FeAl (#221), (001) biaxial strain, ε = -2%
functional: PBE
electronic DOS in a window of about ±0.2 eV centered on the Fermi energy: 1.105 states/eV per atom
Fermi-surface average of vF: 3.014 10⁵ m/s
spin polarization P close to the Fermi level: -77.38 %
largest atomic spin magnetic moment: 0.743 Bohr magnetons
energy difference ΔE with respect to the unstrained lattice: 7.324 meV per atom
average in-plane normal stress (+ tensile, − compressive): -4.862 GPa
experimental value: unstrained FeAl (Pm-3m): ordered moment = 0 μB (for Fe)

HfGeO4 (#65), [001]–[100] shear strain: +1.8%
functional: MACE-MPA-0+D3(BJ) (machine-learned potential)
remark: without LO-TO splitting
highest-frequency Γ mode without LO–TO splitting: 782 cm^-1

EuAl2Si2 (P-3m1)
functional: PBEsol
volume: 20.6 Å³/atom
experimental value: volume = 21.98 Å³/atom (293 K, diffraction)

ordered CaZr0.5Ti0.5O3 (#99)
functional: rigid-ion Morse (force field)
remark: doubtful: it relaxed to a cell whose proportions differ from the given one's by over 8%
θD from the mean sound velocity: 635.9 K

Sr2HfPbO6 (P4/mmm), at 6 GPa
functional: HSE06
calculated direct band gap: 4.107 eV

α-Zr (#194)
functional: PBE
electronic DOS in a window of about ±0.2 eV centered on the Fermi energy: 0.996 states/eV per atom

ordered NbTi3Si3.5Ge0.5 (#47), [100]–[010] shear strain: +0.75%
functional: PBEsol
electronic DOS in a window of about ±0.4 eV centered on the Fermi energy: 0.601 states/eV per atom
energy difference ΔE with respect to the unstrained lattice: 0.186 meV per atom
shear component of the stress tensor: 0.562 GPa

TlAlSe2 (#140)
functional: GW (G0W0 from PBE)
calculated direct band gap: 1.113 eV

Ba2ZnN2 (#139), (100) biaxial strain, ε = -1%
functional: LDA
lowest q = 0 optical phonon frequency ν_opt (minus sign if imaginary): 65.82 cm^-1

Hg2As3I (#15)
functional: PET-MAD-S 1.6 (machine-learned potential)
volume: 27.4 Å³/atom

Ti4Co7Ge6 (#229), pressure: 8 GPa
functional: LDA
remark: doubtful
electronic DOS in a window of about ±0.4 eV centered on the Fermi energy: 0.551 states/eV per atom

ordered NiGe0.25Si0.75 (#146), (0001) biaxial strain, ε = -2%
functional: PBE
volume: 11.8 Å³/atom

CoCl2, sheet, +2% in-plane uniaxial strain perpendicular to the shortest lattice vector
functional: PBE+U
largest atomic spin magnetic moment: 2.682 Bohr magnetons
energy difference ΔE with respect to the unstrained lattice: 1.362 meV per atom
uniaxial stress (tension positive): 0.703 N/m

SnMoS4 (#8)
functional: PBE+D3(BJ)
volume: 19.6 Å³/atom

In3ClBr2 (P-6m2)
functional: PET-OMat-S (machine-learned potential)
lowest q = 0 optical phonon frequency ν_opt (minus sign if imaginary): 19.15 cm^-1

ScAlAs2 (#62)
functional: MACE-MPA-0 (machine-learned potential)
remark: without LO-TO splitting
highest-frequency Γ mode without LO–TO splitting: 285 cm^-1

GaP
functional: GLLB-SC
calculated direct band gap: 2.983 eV
experimental value: smallest direct gap = 2.78 eV (zincblende, 300 K)

SnSi2Ge3 (I-4m2)
functional: LDA
C44: 57.89 GPa
Poisson's ratio (Voigt–Reuss–Hill average): 0.235
Vickers hardness (empirical model): 7.257 GPa
longitudinal wave speed cL in a polycrystal: 5.412 km/s
polycrystalline transverse sound velocity: 3.187 km/s
θD from the mean sound velocity: 369.9 K

δ′-Ti2N (I41/amd), +1.5% biaxial strain in the (001) plane
functional: PBEsol
strain along the (001) plane normal: -0.879 %

ordered Zn0.5Hg0.5S0.5Se0.5 (#25), (001) biaxial strain, ε = -3%
functional: SCAN
energy difference ΔE with respect to the unstrained lattice: 7.536 meV per atom
average in-plane normal stress (+ tensile, − compressive): -1.774 GPa

ilmenite-type MnSnO3 (R-3)
functional: TASK
magnetization M: 0.00 μB/atom

TiCr3N4 (#221)
functional: PBE
magnetization M: 0.99 μB/atom

GaAlNP (#156), under uniaxial strain of +2.4% in the [11-20] direction, other dimensions fixed
functional: PET-OMat-S (machine-learned potential)
lowest q = 0 optical phonon frequency ν_opt (minus sign if imaginary): 108.9 cm^-1

MoAl3 (P4/mmm)
functional: PBEsol+SOC
electronic DOS in a window of about ±0.2 eV centered on the Fermi energy: 0.552 states/eV per atom
Fermi-surface average of vF: 5.494 10⁵ m/s

ordered GaTe0.5Se0.25S0.25 (#6)
functional: PBE+D3(BJ)
remark: doubtful
direction-averaged optical dielectric constant: 9.029
orientationally averaged refractive index in the long-wavelength limit: 3.005

Sr2HfRuO6 (#123), pressure: 2.5 GPa
functional: PBE
electronic DOS in a window of about ±0.2 eV centered on the Fermi energy: 0.469 states/eV per atom

Zn3SSe2 (#36), (100) biaxial strain, ε = -3%
functional: r2SCAN
cell length a: 12.13 Å
b-axis lattice constant: 6.608 Å
cell length c: 6.261 Å
volumetric mass density: 5.109 g cm⁻³
average nearest-neighbor distance: 2.348 Å
shortest S nearest-neighbour distance: 2.307 Å

PbPdCo2O4 (P2/m), +1.5% uniaxial strain along [010], other dimensions held
functional: PET-OMat-S (machine-learned potential)
energy difference ΔE with respect to the unstrained lattice: 2.091 meV per atom
uniaxial stress (+ tensile, − compressive): 3.788 GPa

ZrOS (#216)
functional: r2SCAN
remark: doubtful: the cell is unstable against strain in DFT
C11: 301.7 GPa
C12: 77.20 GPa
C44: -2202 GPa

ErYAgCd (#216)
functional: PET-OMat-S (machine-learned potential)
remark: without LO-TO splitting
highest-frequency Γ mode without LO–TO splitting: 132 cm^-1

In (#221), pressure: 1 GPa
functional: PBEsol
volume: 26.3 Å³/atom
experimental value: In (I4/mmm) at ambient pressure: volume = 26.14 Å³/atom (diffraction)

NaCrMn3O8 (#2)
functional: PBEsol
volume: 12.2 Å³/atom